| Crystal | Symmetry | System | lab value | Theory | Remark | Result |
|---|---|---|---|---|---|---|
| RuBr3 | P63/mcm | +1.2% biaxial strain in the (0001) plane | - | DFT-LDA | - | theoretical energy band gap 0.00 eV |
| Y2GeSiO7 | Cm | -0.5% biaxial strain in the (010) plane | - | DFT (PBE) | - | longest center-to-vertex distance in the Ge coordination polyhedron 1.763 angstrom; lattice strain Δd/d0 of the (010) planes 0.547 % |
| TiMoN | R3m | - | - | SevenNet-0 (machine-learned potential) | - | min. optical phonon freq. at Γ (imag. as negative) 197.1 cm⁻¹ |
| trigonal Mo2S2SeTe | No. 156 | - | - | DFT-LDA | - | theoretical energy band gap 0.39 eV |
| rhombohedral Zr2Fe2AsI | No. 160 | under 2.5 GPa pressure | - | DFT (PBE) | - | volumetric strain -1.764 % |
| CdAs2 | I4122 | +2% biaxial strain in the (001) plane, other dimensions held | - | PBEsol+D3(BJ) | - | strain energy per atom 5.432 meV atom⁻¹; average in-plane stress (tensile positive) 1.872 GPa |
| Hf2VSe6 | - | sheet, biaxially strained in plane by -0.5% | - | DFT (PBE) | - | average nearest-neighbor distance ⟨dNN⟩ 2.601 angstrom; distance between the outermost atomic planes 3.241 angstrom; smallest first-neighbour distance of vanadium 2.556 angstrom; longest center-to-vertex distance in the V coordination polyhedron 2.564 angstrom |
| wurtzite AlAs | - | uniaxially strained by -1.2% along [11-20] | - | DFT (PBEsol) | - | strain energy per atom 1.130 meV atom⁻¹; uniaxial stress (+ tensile, − compressive) -1.290 GPa |
| Tl2ZnTiS4 | C2/m | - | - | HSE06 hybrid DFT | - | theoretical energy band gap 1.05 eV |
| Mg2ZnO3 | P-3m1 | +0.5% biaxial strain in the (11-20) plane | - | HSE06@PBE | - | theoretical energy band gap 4.89 eV |
| orthorhombic ordered Ge0.25Si0.75O2 | No. 65 | uniaxially strained by -2.25% along [010] | - | HSE06+D3(BJ) | - | theoretical energy band gap 5.83 eV |
| rhombohedral GaAlO3 | No. 160 | - | - | DFT (PBEsol) | - | ε(0) 13.2 |
| AlN | - | - | electronic permittivity 4.6, refractive index 2.1 | DFT (PBEsol) | - | min. optical phonon freq. at Γ (imag. as negative) 235.6 cm⁻¹; average high-frequency dielectric constant 4.563; long-wavelength index of refraction (isotropic average) 2.136; double refraction (ne − no) 0.054 |
| cubic perovskite BaZrO3 | - | relaxed from orthorhombic Amm2 | volume 14.73 Å³/atom (diffraction) | SevenNet-l3i5 (machine-learned potential) | - | volume per atom 15.4 Å3/atom |
| NaZnVO4 | Cmcm | - | - | LAK | - | theoretical minimum direct band gap 3.773 eV |
| rhombohedral Sr3V2O8 | No. 166 | - | - | DFT (PBE) | doubtful | harmonic mean of the directional hole effective masses 2.092 m_e |
| Pb4SnSe5 | I4/mmm | - | - | LAK | - | volume per atom 31.0 Å3/atom |
| tetragonal Sr3FeTeO7 | No. 107 | - | - | DFT (PBE) | - | volume per atom 14.6 Å3/atom |
| monoclinic PbMgSe2 | No. 8 | - | - | r²SCAN+rVV10 | - | enthalpy of formation -0.85 eV/atom |
| Li2SbNbO6 | P4/m | - | - | HSE06@PBE | - | theoretical energy band gap 3.52 eV |
| VPtSSe3 | P3m1 | - | - | DFT-LDA | - | DOS within ~0.2 eV of EF 0.476 states/eV per atom; DOS spin polarization near EF 76.16 %; maximum local spin moment 1.241 μB |
| tetragonal SrAgMnAs2 | No. 119 | - | - | optB88-vdW | - | theoretical energy band gap 0.00 eV |
| orthorhombic Fe3Co7 | No. 38 | - | - | DFT (PBEsol) | - | longest center-to-vertex distance in the Fe coordination polyhedron 2.488 angstrom |
| La4Si3O12 | R-3 | - | - | MACE-MPA-0 (machine-learned potential) | - | volume per atom 11.1 Å3/atom |